First-principles data

RbCrI3 (No. 12)
functional: r2SCAN meta-GGA
volume: 40 A^3/atom
experiment: RbCrI3 (C2): volume 37.65 Å³/atom (diffraction)

CaMgAu2 (No. 166)
functional: DFT (PBEsol)
volume: 21 A^3/atom

Ag4Hg2Sn2Se7S (No. 6)
functional: SevenNet-0 (machine-learned potential)
volume: 29 A^3/atom

Hf6Co4SiGe5 (No. 8)
functional: SevenNet-0 (machine-learned potential)
volume: 16 A^3/atom

NiPd2Zn3 (P4/mmm)
functional: r2SCAN meta-GGA
volume: 13 A^3/atom

Zr2CoPt (No. 26)
functional: SG4
volume: 17 A^3/atom

CaCO3 (calcium carbonate) (No. 2)
functional: r2SCAN+rVV10
volume: 12 A^3/atom
experiment: volume 11.35 Å³/atom (293 K, diffraction)

CsKTl2Se4 (No. 97)
functional: HSE06 hybrid DFT
volume: 33 A^3/atom

WMo2Al8 (No. 12)
functional: r2SCAN meta-GGA
volume: 15 A^3/atom

TiVAl2 (I4/mmm)
functional: DFT (PBEsol)
volume: 15 A^3/atom

IrNiCuAl3 (P4mm)
functional: DFT (PBEsol)
volume: 13 A^3/atom

LaAlO3 (lanthanum aluminate) (No. 15)
functional: SevenNet-l3i5 (machine-learned potential)
volume: 15 A^3/atom
experiment: LaAlO3 (Pm-3m): volume 11.11 Å³/atom (diffraction)

Ni2Cu13 (P-1)
functional: PET-OMat-S (machine-learned potential)
volume: 12 A^3/atom

MgLi2SiSe2S2 (C2)
functional: optB88-vdW
volume: 22 A^3/atom

CoPd8 (No. 139)
functional: DFT (PBEsol)
volume: 14 A^3/atom

Y5GeTe4 (No. 87)
functional: PET-OMAD-S (machine-learned potential)
volume: 27 A^3/atom